Simulation summary

| crystal | space group | method | result | experiment |
|---|---|---|---|---|
| Sr2OF2 | P3m1 | DFT (r2SCAN) | ion-clamped dielectric constant 2.75; lowest optical phonon frequency at Γ 109 cm-1; highest phonon frequency at Γ with the non-analytical term correction 466 cm-1; average frequency ω_avg of the polar lattice vibrations 185 cm-1 | - |
| trigonal Be2Os(CN)6 | P-3m1, trigonal | DFT (r2SCAN) | ion-clamped dielectric constant 2.88 | - |
| monoclinic Na2TeO3 (disodium tellurite) | Cm, monoclinic | DFT (r2SCAN) | ion-clamped dielectric constant 3.20; lowest optical phonon frequency at Γ 107 cm-1; highest phonon frequency at Γ with the non-analytical term correction 728 cm-1; average frequency ω_avg of the polar lattice vibrations 162 cm-1 | - |
| monoclinic K2CuBAs2 | C2/m, monoclinic | DFT (r2SCAN) | ion-clamped dielectric constant 6.96 | - |
| monoclinic ZrNb2O6F2 | Cm, monoclinic | DFT (r2SCAN) | ion-clamped dielectric constant 4.57 | - |
| beta-As2Te3 | R-3m | DFT (r2SCAN) | ion-clamped dielectric constant 49.23 | - |
| monoclinic ordered W0.5Mo0.5O3 | P21, monoclinic | DFT (r2SCAN) | ion-clamped dielectric constant 5.56 | - |
| orthorhombic SbSeBr (antimony selenobromide) | Pnma, orthorhombic | DFT (r2SCAN) | ion-clamped dielectric constant 8.17 | - |
| tetragonal Li3BN2 (lithium nitridoborate) | I4/mmm, tetragonal | DFT (r2SCAN) | ion-clamped dielectric constant 3.74 | - |
| tetragonal BaTiO3 (barium titanium oxide) | P4mm, tetragonal | DFT (PBEsol) | ion-clamped dielectric constant 6.16; lowest optical phonon frequency at Γ -39 cm-1; highest phonon frequency at Γ with the non-analytical term correction 724 cm-1 | BaTiO3 (tetragonal perovskite, P4mm): electronic permittivity 5.3 (single crystal, ellipsometry) |
| orthorhombic LiAlF4 (lithium tetrafluoroaluminate) | Cccm, orthorhombic | DFT (r2SCAN) | ion-clamped dielectric constant 1.77; lowest optical phonon frequency at Γ -42 cm-1; highest phonon frequency at Γ with the non-analytical term correction 774 cm-1 | - |
| HgIn4P4S | R3m | DFT (r2SCAN) | ion-clamped dielectric constant 9.49 | - |
| trigonal RbBe2F5 | P321, trigonal | DFT (r2SCAN) | ion-clamped dielectric constant 1.81; lowest optical phonon frequency at Γ 26 cm-1; highest phonon frequency at Γ with the non-analytical term correction 1029 cm-1 | - |
| orthorhombic Sr3Ca2Au2O8 | Fmmm, orthorhombic | DFT (r2SCAN) | ion-clamped dielectric constant 4.33; lowest optical phonon frequency at Γ 22 cm-1; highest phonon frequency at Γ with the non-analytical term correction 647 cm-1 | - |
| triclinic CaI3(SCN) | P-1, triclinic | DFT (r2SCAN) | ion-clamped dielectric constant 5.23 | - |
| chalcopyrite CaGeN2 | - | DFT (r2SCAN) | ion-clamped dielectric constant 5.19; lowest optical phonon frequency at Γ 145 cm-1; highest phonon frequency at Γ with the non-analytical term correction 822 cm-1 | - |